Calculated properties

Compound & Space group & System & Functional & Volume [Å³/atom] & expt. \\
\hline
KY$_2$FeO$_6$ & No. 148 & - & GGA-PBEsol & 13.8 & - \\
MoNi$_4$ & No. 87 & - & DFT-LDA & 10.9 & volume 11.66 Å³/atom (diffraction) \\
LaNiPdAs$_2$ & No. 119 & +1.5% biaxial strain in the (110) plane & r²SCAN & 18.7 & - \\
PdSiS$_4$ & No. 12 & - & r2SCAN+rVV10 & 18.6 & - \\
CsKZrF$_6$ & No. 149 & - & GGA-PBEsol & 23.0 & - \\
Cd$_3$Hg$_2$STe$_4$ & No. 160 & - & GGA-PBEsol & 32.3 & - \\
BeCdZn$_2$S$_4$ & No. 121 & - & HSE & 19.5 & - \\
LuRuIn$_5$ & No. 123 & - & HSE & 22.5 & - \\